Calculated properties

formula; symmetry; case; method; remark; volume [Å3/atom]; experiment
Sc4PdAg2Ga; R-3m; -; HSE06; -; 19.3; -
intermetallic Na2Hg2CaBi2; R-3m; +1% biaxial strain in the (0001) plane; r2SCAN; -; 30.4; -
Ba4SO3; P-43m; -; PBEsol; -; 28.4; -
lanthanum platinum phosphide (La2Pt8P); Amm2; +2.4% uniaxial strain along [100]; r2SCAN; -; 18.8; -
calcium iridium oxide (Ca3Ir2O6); R-3c; -; PBEsol; -; 12.1; -
Ruddlesden-Popper Sr2HfO4; -; -; LDA; -; 14.6; -
In5AlP4Sb2; Cm; +1% uniaxial strain along [010]; PET-OMAD-S (machine-learned potential); -; 27.4; -
intermetallic SrPtCd6; P4/mmm; -; r2SCAN; -; 24.8; -
intermetallic SrAl6Zn4; P-6m2; -; PBEsol; -; 17.7; -
Ba2OPo; P4/nmm; -; PBEsol; -; 31.9; -
Cu2ZnGeTe4; Ama2; -; PBEsol; -; 26.8; -
ordered Cd0.25Hg0.25Zn0.5Te; Cm; -1% biaxial strain in the (001) plane; PBEsol; -; 30.8; -
cadmium mercury zinc oxide (CdHgZn4O6); P3m1; -; PET-OMAD-S+D3(BJ) (machine-learned potential); -; 13.0; -
calcium manganese sulfide (Ca2MnS3); C2/m; -; PET-OMat-S (machine-learned potential); -; 21.2; -
calcium manganese antimonide (CaMnSb2); P4/nmm; +3% biaxial strain in the (001) plane; SevenNet-l3i5 (machine-learned potential); -; 25.9; -
CsSbF4; C2; -; PBEsol; -; 21.6; CsSbF4 (Pbam): volume = 20.03 Å³/atom (diffraction)
NaCl-type GaP; -; -; PET-MAD-S 1.6 (machine-learned potential); -; 16.7; GaP (F-43m): volume = 20.24 Å³/atom (diffraction)
CuO2F; C2221; -3% biaxial strain in the (001) plane; r2SCAN+D3(BJ); -; 9.9; -
intermetallic MgZrZn; P4/nmm; -; rSCAN; -; 19.4; -
ordered LiHf0.5Zr1.5N3; Cm; at 6 GPa; PBEsol; -; 11.1; -
intermetallic YRu2Cu3; P6/mmm; -; HSE06; -; 15.3; -
intermetallic TaMo8; I4/mmm; +0.5% biaxial strain in the (100) plane; PBEsol; -; 15.6; -
calcium manganese oxide (Ca2MnO4); I4/mmm; -; MACE-MPA-0 (machine-learned potential); not the ground state; 12.1; -
sodium lanthanum zirconium oxide (NaLaZr2O6); P4/mmm; -; optB88-vdW; -; 14.0; -